First-principles data

Formula & Symmetry & System & Theory & Remark & Result & measured \\
\hline
LiBGeO$_{4}$ & I$\bar{4}$, No. 82 & - & PBEsol & - & lowest optical phonon at the zone centre (negative if imaginary) 230.9 cm⁻¹; mean lattice thermal conductivity at 300 K 19.41 W/(m K); lattice thermal conductivity across the c axis at 300 K 19.64 W/(m K); lattice thermal conductivity along the c axis at 300 K 18.96 W/(m K); mean lattice thermal conductivity at 300 K with a single isotope of each element 20.17 W/(m K) & - \\
rock-salt calcium sulfide & Fm$\bar{3}$m, No. 225 & - & PET-OMAD-S (machine-learned potential) & - & shear modulus (Hill average) 40.20 GPa; Young's modulus (Hill average) 99.08 GPa; elastic constant C11 134.8 GPa; elastic constant C12 25.05 GPa; elastic constant C44 32.58 GPa; Poisson's ratio (Hill average) 0.232 & - \\
B$_{2}$PSb & P$\bar{4}$m2, No. 115 & pressurized to 8 GPa & PBEsol & - & hole mass (harmonic mean over directions) 0.238 m_e & - \\
ScP & Fm-3m & on the lattice of ScAs & r²SCAN & - & density of states within about 0.2 eV of the Fermi level 0.099 states/eV per atom & - \\
RhCuAl$_{2}$ & Fm$\bar{3}$m, No. 225 & - & LDA & - & lowest optical phonon at the zone centre (negative if imaginary) 137.4 cm⁻¹ & - \\
SbGaNAs & Pmm2 & - & PBEsol & - & volume 19.1 Å³/atom & - \\
zinc-blende InP & F-43m & - & GFN1-xTB (tight binding) & - & volume 26.7 Å³/atom & volume = 25.03 Å³/atom (diffraction) \\
Ba2N & R-3m & - & r²SCAN & - & density of states within about 0.2 eV of the Fermi level 0.515 states/eV per atom; mean Fermi velocity 3.151 10⁵ m/s; Drude plasma energy (mean over directions) 2.118 eV; Drude plasma energy (in the basal plane) 2.564 eV; Drude plasma energy (along c) 0.557 eV; resistivity times mean free path, ρλ (mean over directions) 38.15 10⁻¹⁶ Ω m² & - \\
YB6 & Pm-3m & at 7.5 GPa & r²SCAN & - & theoretical band gap 0.00 eV & - \\
cuprite cuprous oxide & - & under uniaxial strain of +1.5% in the [001] direction & PBE+D3(BJ) & without LO-TO splitting & highest zone-center phonon 646 cm-1 & unstrained Cu2O (cuprite, Pn-3m): highest zone-centre phonon = 605 cm⁻¹ (single crystal, infrared reflectance with Kramers-Kronig transformation) \\
Ta$_{3}$Ru$_{2}$Al & P4/mmm, No. 123 & - & r²SCAN & - & bulk modulus 202 GPa & - \\
LaAl$_{2}$Ge$_{2}$ & P$\bar{3}$m1, No. 164 & under uniaxial strain of -1% in the [0001] direction & r²SCAN & - & density of states within about 0.2 eV of the Fermi level 0.341 states/eV per atom; Drude plasma energy (mean over directions) 4.410 eV; Drude plasma energy (in the basal plane) 5.249 eV; Drude plasma energy (along c) 1.803 eV; resistivity times mean free path, ρλ (mean over directions) 18.58 10⁻¹⁶ Ω m²; resistivity times mean free path, ρλ (in the basal plane) 13.44 10⁻¹⁶ Ω m² & - \\